Q: What does DFT (LDA) give for SnHfO3 [R-3] (-4.5% biaxial strain in the (0001) plane) (remark: doubtful)?
A: The electron band mass is 1.18 mₑ.

Q: What does DFT-PBEsol give for Fe6PtAu [P4/mmm]?
A: The stiffness matrix element C13 is 173.4 GPa, the stiffness matrix element C33 is 243.0 GPa, the stiffness matrix element C44 is 106.0 GPa and the maximum local spin moment is 2.659 Bohr magnetons.

Q: What does PBE+D3(BJ) give for WS2 [P63/mmc] (+2.4% biaxial strain in the (0001) plane, other dimensions held)?
A: The lowest q = 0 optical phonon frequency ν_opt (minus sign if imaginary) is 26.74 1/cm, the average high-frequency dielectric constant is 11.78 and the direction-averaged n(0) is 3.433.
In experiments on unstrained WS2 (3R, R3m), the electronic permittivity is 6.8 (along c, from reflectance at 0.83 um, at liquid-nitrogen temperature). In experiments on unstrained WS2 (P63/mmc), the refractive index is 3.75 (at 1550 nm, in the basal plane, spectroscopic ellipsometry).

Task: estimate the r²SCAN+D3(BJ) result for AlNbAs2Br2 [P2/m, #10].
Answer: average volume per atom 23 Å³/atom

Task: estimate the LAK result for a sheet of GeBi2STe3 (remark: doubtful).
Answer: electron affinity (EA) 4.6 eV

Task: estimate the revTPSS result for V2WMoTe8 [P3m1, #156] (-0.5% biaxial strain in the (0001) plane).
Answer: D(E) averaged from about 0.4 eV below to about 0.4 eV above EF 0.312 states/eV per atom, electron spin polarization in an energy window around EF -18.48 % and maximum local spin moment 0.917 Bohr magnetons

Q: What does r²SCAN+D3(BJ) give for HBr (hydrogen bromide) [I4mm, #107]?
A: The density is 2.851 g/cc, the mean nearest-neighbor separation is 1.426 Å, the unit-cell parameter c is 5.535 Å and the shortest interatomic distance involving H is 1.426 Å.
Experiment gives HBr (cubic, Fm-3m) a density of 2.78 g/cm³ (100 K).

Task: estimate the DFT-PBEsol result for CoPt3Sn4 [R3m, #160].
Answer: formation energy from the elements -0.3 eV per atom

Q: What does DFT-PBE give for Si3CGe2 [Imm2, #44] (+2% uniaxial strain along [010])?
A: The D(E) averaged from about 0.2 eV below to about 0.2 eV above EF is 0.085 states/eV per atom, the strain-induced change in total energy is 3.947 meV per atom and the applied uniaxial stress (σ > 0 for tension) is 3.668 GPa.

Q: What does DFT-PBEsol give for Pb2MnO4 [Fmmm, #69]?
A: The a-axis lattice constant is 5.321 Å, the b is 5.324 Å, the unit-cell parameter c is 12.85 Å, the density is 9.730 g/cc and the mean nearest-neighbor separation is 2.102 Å.

Q: What does rigid-ion Morse (force field) give for Ca2TiZrO6 [P4/mmm, #123]?
A: The average volume per atom is 13 Å³/atom.

Task: estimate the rSCAN result for ζ′-Ag2Ga (remark: doubtful).
Answer: DOS at the Fermi level 0.348 states/eV per atom